At the r2SCAN0 level, lithium molybdate (No. 148) shows a unit-cell edge length a of 14.230 Å and a lattice constant c of 9.482 Å. Experimentally, it has a = 14.24 Å.
According to r2SCAN+D3, vacancy-ordered double perovskite cesium tin(IV) iodide has a unit-cell edge length a of 11.679 Å. As measured, Cs2SnI6 (Fm-3m) has a = 11.642 Å (cubic K2PtCl6 type, 300 K, powder XRD).
At the r2SCAN+rVV10 level, europium indium arsenide (EuIn2As2) (No. 194) shows a unit-cell edge length a of 4.216 Å and a lattice constant c of 17.769 Å. Experiment gives it a = 4.207, c = 17.849 Å (hexagonal, single crystal, 150 K, single-crystal X-ray diffraction).
According to B3LYP, BaCrO4 (Pnma) has a unit-cell edge length a of 9.146 Å, a cell length b of 5.727 Å and a lattice constant c of 7.436 Å. Measurements on BaCrO4 (Pnma) find a = 9.103, b = 5.526, c = 7.337 Å (diffraction, on the paper's own axes).
According to HSEsol, D022 tantalum trialuminide has a unit-cell edge length a of 3.815 Å and a lattice constant c of 8.483 Å. Experimentally, TaAl3 (I4/mmm) has a = 3.842, c = 8.553 Å (D022).
At the RPBE level, B2 GaRu (No. 221) shows a unit-cell edge length a of 3.048 Å. In experiments on it, a = 3.01 Å (diffraction).
According to revTPSS, olivine cobalt orthosilicate has a unit-cell edge length a of 10.230 Å, a cell length b of 5.961 Å and a lattice constant c of 4.815 Å. Experimentally, it has a = 10.287, b = 5.989, c = 4.778 Å (55 K, diffraction, on the paper's own axes).
According to AM05, antifluorite potassium telluride has a unit-cell edge length a of 8.178 Å. As measured, it has a = 8.168 Å (antifluorite).
At the GGA-PBE level, nickel molybdenum oxide (Ni2Mo3O8) (No. 186) shows a unit-cell edge length a of 5.777 Å and a lattice constant c of 9.954 Å. Experimentally, it has a = 5.747, c = 9.863 Å (15 K, neutron powder diffraction).
According to revPBE, 1T-platinum disulfide (remark: it relaxed far from the starting structure) has a unit-cell edge length a of 3.594 Å and a lattice constant c of 8.190 Å. Measurements on it find a = 3.544, c = 5.029 Å (CdI2 type).
According to optB86b-vdW, 1T-vanadium diselenide has a unit-cell edge length a of 3.332 Å and a lattice constant c of 6.160 Å. In experiments on VSe2 (P-3m1), a = 3.36, c = 6.09 Å (1T).
At the r²SCAN level, heptachromium tricarbide (No. 62) shows a unit-cell edge length a of 4.493 Å, a cell length b of 6.924 Å and a lattice constant c of 11.932 Å. When it is measured, a = 4.526, b = 7.01, c = 12.142 Å (diffraction, on the paper's own axes).